Calculated properties

GGA-PBE predicts that a (010) slab of PtPdGeSi in #11 (5.4 Å thick layer) (remark: doubtful: it includes the strain energy of another functional's geometry) has an E_surf of 1.22 J/m^2.
GGA-PBE gives Si5GeN8 in #6 an arithmetic mean of the Voigt and Reuss shear moduli of 111.1 GPa, an E_Hill of 285.8 GPa and an energy of mixing ΔE_mix (reference states: Ge3N4 and Si3N4, both in space group P63/m) of 11.16 meV per atom.
DFT-LDA predicts that a (010) slab of CoPtAl2 in #26 (10.3 Å thick layer) has a work function of 5.11 eV.
Experimentally, bulk MgO (rock-salt, Fm-3m) has a band gap of 7.8 eV (approximate). HSE06@PBE gives a (10-10) slab of wurtzite magnesia in #186 (8.6 Å thick layer) a theoretical band gap of 4.38 eV.
GGA-PBE predicts that Ta2VC3 in #139 (remark: doubtful: it includes the strain energy of another functional's geometry) has a formation energy from the elements of -0.56 eV per atom.
Measurements on TaSiAs (P4/nmm) find a volume of 16.03 Å³/atom (diffraction). GGA-PBEsol predicts that TaSiAs in P4/nmm has a volume of 15.8 Å³/atom.
PBE+D3 predicts that Li2Mg3As2S in P4/mmm has a N(E) within ~0.4 eV of EF of 0.180 states/eV per atom.
GGA-PBEsol gives a neutral In vacancy defect in wurtzite indium(III) nitride (36-atom supercell) an avg. 1NN radial relaxation around the defect (+ outward, − inward) of 0.223 Å and a largest host-atom relaxation distance of 0.295 Å.
GGA-PBEsol predicts that dipotassium monofluorophosphate (K2PO3F) in #62 (remark: doubtful) has a mh* (harmonic average over directions) of 3.537 m0.
GGA-PBEsol predicts that a (010) slab of In2Ga in #69 (4.8 Å thick layer) has a work function of 4.24 eV.
PET-MAD-S 1.6+D3(BJ) (machine-learned potential) predicts that Bi2Sb2SeS3Te2 in #6 has a bulk elastic modulus of 35 GPa.
PBE+D3 gives CaSbAsO6 in #149 (remark: doubtful) a mh* (harmonic average over directions) of 3.561 m0.